DFT results

HSE06 gives TiRuCoAl [F-43m] a calculated smallest direct gap of 0.799 eV.
r²SCAN gives the (0 0 1) TaO2 surface [P21/c, monoclinic] (film 5.1 angstroms in thickness) a calculated smallest direct gap of 1.145 eV. As measured, TaO2 (P42/mnm) has a band gap of 0.3 eV (film, spectroscopic ellipsometry).
MVS predicts that the (110) surface of Ba2CaSeO6 [Fm-3m] (11.5 Å film) has a calculated smallest direct gap of 2.912 eV.
HSEsol gives the (0 1 0) Cu2SiSeTe2 surface [Cmc21, orthorhombic] (film 10.5 angstroms in thickness) a calculated smallest direct gap of 0.502 eV.
mTASK gives a freestanding sheet of ZrTeSe4 [P2/m, monoclinic] (2 monolayers) a calculated smallest direct gap of 1.518 eV.
HSE06 gives the (0 1 0) K2HOBr surface [P21/m, monoclinic] (film 8.4 angstroms in thickness) a calculated smallest direct gap of 4.837 eV.
HISS predicts that the (1 0 0) GaAg2BS4 surface [I-4, tetragonal] (film 5.5 angstroms in thickness) has a calculated smallest direct gap of 3.137 eV.
r2SCAN+rVV10 predicts that Sr4HgPb2 [R-3m] has a calculated smallest direct gap of 0.542 eV.
HISS gives the (1 0 0) InSbSe3 surface [Pnma, orthorhombic] (film 10.1 angstroms in thickness) a calculated smallest direct gap of 1.724 eV. Measurements on bulk InSbSe3 (Pnma) find a band gap of 0.92 eV (optical measurement).
PBEsol predicts that the (0 0 1) MoAl2O6 surface [P42/mnm, tetragonal] (film 12.9 angstroms in thickness) has a calculated smallest direct gap of 1.236 eV.
HSE06 gives the (0 1 0) InTl4I5 surface [Immm, orthorhombic] (film 13.7 angstroms in thickness) a calculated smallest direct gap of 2.868 eV.
HSE06 predicts that the (0 1 0) Li2KSb surface [Pmmn, orthorhombic] (film 14.0 angstroms in thickness) has a calculated smallest direct gap of 1.541 eV.